r2SCAN run on NbCo7 in Fm-3m, No. 225 finished: wavelength of the dip in R(λ) = 530 nm, reflectivity at the dip = 58 %
r2SCAN run on BaCu2Sn2 in I4/mmm, No. 139 finished: absolute value of the nuclear quadrupole coupling constant of copper = 3.79 MHz, highest Cu NQR frequency = 1.90 MHz, EFG tensor eigenvalue Vzz for Sn = 13.4 ×10²¹ V/m², quadrupole asymmetry parameter for tin = 0.00
r2SCAN+U run on BaV13O18 in P1, No. 1 finished: energy above the convex hull = 2 meV per atom, density = 5.24 g/cc
HSE06 run on Cs3H2I3 in P-1, No. 2 finished: calculated smallest valence-to-conduction band separation at the same k-point = 4.91 eV, calculated band gap in the presence of spin-orbit coupling = 4.64 eV, calculated minimum direct band gap with spin-orbit coupling = 4.67 eV
r2SCAN+rVV10 run on K4InCl5 in C2/m, No. 12 finished: average atomic basin volume of potassium from Bader analysis = 21.2 Å3, average atomic basin volume of indium from Bader analysis = 31.6 Å3, average atomic basin volume of chlorine from Bader analysis = 37.9 Å3
r2SCAN run on Gd3Sn7 in Cmmm, No. 65 finished: cell volume per atom = 26.4 Å^3/atom; vs expt.: volume 25.91 Å³/atom (diffraction)
r2SCAN+U run on BaV2F6 in P-31m, No. 162 finished: total magnetic moment per atom = 0.00 μB/atom
r2SCAN run on ScRhAuZn in F-43m, No. 216 finished: distance between the nearest rhodium and zinc atoms = 2.75 Å, distance between the nearest scandium and gold atoms = 2.75 Å, distance between the nearest scandium and rhodium atoms = 2.75 Å
r2SCAN run on CuGa5 in Cmmm finished: optical reflectivity R at 450 nm = 84 %, optical reflectivity R at 550 nm = 84 %, optical reflectivity R at 633 nm = 83 %, optical reflectivity R at 650 nm = 82 %
r2SCAN+rVV10 run on K6MoP4 in P63mc, No. 186 finished: electron effective mass in the ab plane = 1.6 m_0, electron effective mass along c = 5.2 m_0
r2SCAN+rVV10 run on CsAg2BiS3 in P21/c, No. 14 finished: absolute value of the nuclear quadrupole coupling constant of bismuth = 49.0 MHz, highest Bi NQR frequency = 7.89 MHz
r2SCAN+rVV10 run on Y8SeS3 in R-3m finished: electronic density of states at the Fermi level N(EF) = 0.56 per eV per atom